Simulation summary

crystal; symmetry; system; method; calculated band gap E_g [eV]; experiment
tetragonal Ag1 Lu2 Pd1; P4/mmm, no. 123; -; BLYP+U; 0.00; -
orthorhombic Al1 Cu1 Ni2; Pmmm, no. 47; -; DFT-HSE06; 0.00; -
monoclinic Hg1 Pb3 Sn2 Te6; C2/m, no. 12; -; SCAN+rVV10; 0.00; -
rock-salt BaO; Fm-3m; +1% biaxial strain in the (110) plane, other dimensions held; DFT (LDA); 1.83; unstrained BaO (Fm-3m): band gap = 3.95 eV
Hf2ZrTiO8; Imm2; -; AM05; 2.57; -
CrB; Cmcm; +3.6% shear strain between [100] and [010]; SCAN+rVV10; 0.00; unstrained CrB (orthorhombic, Bf type, Cmcm): band gap = 0 eV (metallic, no gap)
Ti2Zn2Sn; Cmmm; on the lattice of Sc2Zn2Sn; DFT-HSE06; 0.00; -
Cs2HfBr5I; I4mm; -2% uniaxial strain along [110]; r2SCANh; 3.75; -